Calculated properties

| Crystal | Symmetry | Case | Theory | Result | observed |
|---|---|---|---|---|---|
| Y₂S₂Se | Immm | fixed Bi₂S₂Se cell | PBEsol | CBM effective mass 0.46 m_e | - |
| SnSi₇C₂ | Cm | (001) biaxial strain, ε = -1.6% | PBEsol | atomic volume 16 Å³/atom | - |
| Mn4Co8SnPb3 | Pm-3m | - | PBEsol | electronic density of states near the Fermi level (within about 0.4 eV) 0.509 states/eV per atom; DOS spin polarization near E_F 32.99 %; largest single-site spin moment (m_max) 3.306 Bohr magnetons | - |
| CS2 | P42/mnm | - | r2SCAN+rVV10 | lowest optical phonon frequency at Γ (imaginary shown as negative) 56.71 cm^-1 | - |
| Zn3Sn3Se5Te | C2/m | - | PET-OMAD-S (machine-learned potential) | lowest optical phonon frequency at Γ (imaginary shown as negative) -59.58 cm^-1 | - |
| LuNi₅ | P6/mmm | - | WC | magnetization M 0.2 Bohr magnetons per atom | - |
| Cd3Be2Se4Te | R3m | +3% uniaxial strain along [0001] | PBEsol | atomic volume 25 Å³/atom | - |
| LuAu₃As₂ | C2/m | at 10 GPa | r2SCAN | electronic density of states near the Fermi level (within about 0.4 eV) 0.176 states/eV per atom | - |
| ZrMoSe₂Te₂ | P2/m | - | rVV10 | atomic volume 26 Å³/atom | - |
| CaMgCu2P2 | P-3m1 | - | r2SCAN | a-axis lattice constant 3.964 Å; cell length c 7.347 Å; crystallographic density D_x 4.208 g cm⁻³; average nearest-neighbor distance 2.492 Å | - |
| alpha-CO | P2₁3 | - | rev-vdW-DF2 | c11 2.56 GPa; c12 3.90 GPa; c44 2.45 GPa | C11 = 2.41 GPa (α, 61 K, ultrasonic), C12 = 1.44 GPa (α, 61 K, ultrasonic) |
| LaYZn₂Ga₂ | P3̄m1 | - | rSCAN | electronic density of states near the Fermi level (within about 0.2 eV) 0.455 states/eV per atom | - |
| Ni₃Sb₄ | C2/m | at 2.5 GPa | r2SCAN | electronic density of states near the Fermi level (within about 0.2 eV) 0.458 states/eV per atom | - |
| Zr₂TiC₂ | P4/mbm | - | PBEsol | formation energy from the elements -0.5 eV per atom | - |
| Sc4As2Se3 | C2/m | +1.5% uniaxial strain along [010] | r2SCAN | E_strain 1.631 meV per atom; uniaxial stress (+ tensile, − compressive) 1.558 GPa | - |
| PbRhF6 | R-3m | - | r2SCAN | electronic density of states near the Fermi level (within about 0.2 eV) 0.693 states/eV per atom; DOS spin polarization near E_F -99.30 %; largest single-site spin moment (m_max) 0.657 Bohr magnetons | - |
| URhSb | F-43m | - | r2SCAN+SOC | electronic density of states near the Fermi level (within about 0.2 eV) 1.700 states/eV per atom; largest single-site spin moment (m_max) 1.959 Bohr magnetons; highest atom-resolved orbital moment m_L in absolute value 1.681 Bohr magnetons | - |
| TiNb2Mo3 | Cmmm | -0.75% biaxial strain in the (010) plane | PBEsol | atomic volume 16 Å³/atom | - |
| HfIrIn₅ | P4/mmm | - | vdW-DF-C09 | electronic density of states near the Fermi level (within about 0.2 eV) 0.450 states/eV per atom | - |
| body-centered cubic Ag | - | - | r2SCAN | atomic volume 17 Å³/atom | Ag (Fm-3m): volume = 16.87 Å³/atom (diffraction) |
| Ni₇PdAl₄ | Pm | - | r2SCAN+rVV10 | formation energy from the elements -0.5 eV per atom | - |
| AuCl₃ | P2₁/c | under biaxial strain of +3% in the (001) plane, other dimensions fixed | r2SCAN+D3(BJ) | E_strain 2.414 meV per atom; mean biaxial stress (tension positive) 0.645 GPa | - |
| TiNiSn | F4̄3m | fixed ZrNiSn cell | BLYP | largest single-site spin moment (m_max) 0.000 Bohr magnetons; Poisson's ratio (Voigt–Reuss–Hill average) 0.247; aggregate compressional wave velocity V_P 4.460 km/s; isotropic aggregate V_S 2.585 km/s; θ_D from the mean sound velocity 313.6 K | unstrained TiNiSn (F-43m): Debye temperature = 417 K (calorimetric, low-temperature specific heat); unstrained TiNiSn (half-Heusler, F-43m): Poisson's ratio = 0.271 (polycrystal, hot-pressed) |
| hexagonal close-packed Pt | - | - | PBEsol | ⟨v_F⟩ 3.822 10⁵ m/s; E − E_fcc 62.24 meV per atom | - |